Computed values

HSE06 predicts that rhombohedral K2AgCoF6 (space group R-3, No. 148) has a calculated smallest direct band-gap energy E_g,dir of 4.02 eV. HSE06 gives rhombohedral PN2H (space group R3, No. 146) a calculated smallest direct band-gap energy E_g,dir of 6.94 eV. HSE06 predicts that orthorhombic Th2(CN2)N2 (space group Cmce, No. 64) has a calculated smallest direct band-gap energy E_g,dir of 3.66 eV and a bandgap calculated with spin–orbit coupling (SOC) of 3.52 eV. HSE06 predicts that YBi2O4Cl (space group P4/mmm) has a calculated smallest direct band-gap energy E_g,dir of 2.66 eV. r2SCAN predicts that NaLi3H4 (space group P4/mmm) has a calculated smallest direct band-gap energy E_g,dir of 3.91 eV. HSE06 predicts that rhombohedral MgThN2 (space group R-3m, No. 166) has a calculated smallest direct band-gap energy E_g,dir of 3.19 eV. HSE06 predicts that rhombohedral LaCd2SbO6 (space group R3, No. 146) has a calculated smallest direct band-gap energy E_g,dir of 3.43 eV and a crystal density of 7.03 g cm⁻³. HSE06 gives cubic SrGe2S5 (space group Fd-3m, No. 227) a calculated smallest direct band-gap energy E_g,dir of 3.28 eV. HSE06 predicts that monoclinic Na3Sm2(BO3)3 (space group Cm, No. 8) (remark: 4f levels left out) has a calculated smallest direct band-gap energy E_g,dir of 5.75 eV. HSE06 predicts that Ca3Sc2Ge3O12 (space group Ia-3d) has a calculated smallest direct band-gap energy E_g,dir of 5.54 eV. HSE06 predicts that orthorhombic OsTeS (space group Pmn21, No. 31) has a calculated smallest direct band-gap energy E_g,dir of 1.56 eV. PBEsol gives Ba2InNbO6 (space group Fm-3m) a calculated smallest direct band-gap energy E_g,dir of 3.69 eV. HSE06 gives tetragonal NaReO4 (space group I41/a, No. 88) a calculated smallest direct band-gap energy E_g,dir of 5.04 eV. r2SCAN predicts that monoclinic BaPr2Zn4S8 (space group P2/m, No. 10) (remark: 4f levels left out) has a calculated smallest direct band-gap energy E_g,dir of 2.14 eV. r2SCAN predicts that triclinic Hg(ClO2)Br (space group P1, No. 1) has a calculated smallest direct band-gap energy E_g,dir of 2.23 eV. HSE06 predicts that rhombohedral Sr2GaNbO6 (space group R-3, No. 148) has a calculated smallest direct band-gap energy E_g,dir of 5.00 eV. Experiment gives Sr2GaNbO6 (I4/m) a band gap of 3.8 eV (powder, diffuse reflectance). HSE06 gives monoclinic Pb2WO5 (space group C2/c, No. 15) a calculated smallest direct band-gap energy E_g,dir of 3.06 eV. Measurements on it find a band gap of 3.4 eV (powder, UV/Vis reflectance edge). HSE06 gives Li2BeH4 (space group I-4) a calculated smallest direct band-gap energy E_g,dir of 6.22 eV. HSE06 gives monoclinic YInSb2O8 (space group P2/c, No. 13) a calculated smallest direct band-gap energy E_g,dir of 3.68 eV, a bandgap calculated with spin–orbit coupling (SOC) of 3.63 eV, a crystal density of 6.44 g cm⁻³ and a decomposition energy (negative if stable) of 16 meV atom⁻¹. HSE06 gives orthorhombic Ag2SrSiSe4 (space group I222, No. 23) a calculated smallest direct band-gap energy E_g,dir of 1.42 eV. HSE06 gives triclinic Tc2O5F4 (space group P-1, No. 2) a calculated smallest direct band-gap energy E_g,dir of 3.50 eV. HSE06 predicts that tetragonal AlPS4 (space group P-42c, No. 112) has a calculated smallest direct band-gap energy E_g,dir of 3.62 eV. PBE0 predicts that B1 RbF has a calculated smallest direct band-gap energy E_g,dir of 8.41 eV and a crystal density of 3.77 g cm⁻³. In experiments on it, the band gap is 10.0 eV (approximate value) and the density is 3.843 g/cm³ (rock salt, 300 K, X-ray density). optB86b-vdW predicts that orthorhombic TaNbSe2Cl2 (space group Pmn21, No. 31) has a calculated smallest direct band-gap energy E_g,dir of 0.93 eV.